Simulation summary

compound	space group	system	functional	remark	result	experimental value
Zn₄Te₃Se	P4̄3m, No. 215	-	revPBE	doubtful: it includes the strain energy of another functional's geometry	formation energy referenced to the F4̄3m phases of ZnSe and ZnTe 16.82 meV/atom	-
GeSiC₂	R3m, No. 160	+0.8% biaxial strain in the (0001) plane	PBE0@PBE	-	calculated smallest direct gap 3.576 eV	-
TiTaMoAl	P4mm, No. 99	-	r²SCAN	without LO-TO splitting	highest Γ-point phonon frequency 315 cm^-1	-
B1 HfC	-	+1.5% uniaxial strain along [001]	PBEsol	without LO-TO splitting	highest Γ-point phonon frequency 459 cm^-1	-
InGaAsP3	P3m1	-	HSE03	-	calculated band gap 0.00 eV	-
zinc blende CdS	F4̄3m, No. 216	-	PBE0	-	calculated band gap 2.83 eV	band gap 2.42 eV (sphalerite, 298 K)
HgH₂	P4₂/mnm, No. 136	-	PBEsol	-	ρ 7.695 g/cm^3; mean NN distance 1.678 Å; unit-cell parameter a 5.110 Å; unit-cell parameter c 3.348 Å; average Hg-site bond length (6 nearest neighbors) 2.266 Å	-
antifluorite Li₂Se	-	-0.8% uniaxial strain along [001]	r²SCAN	-	V/N 17.8 A^3/atom	unstrained Li2Se (Fm-3m): volume 18.05 Å³/atom (diffraction)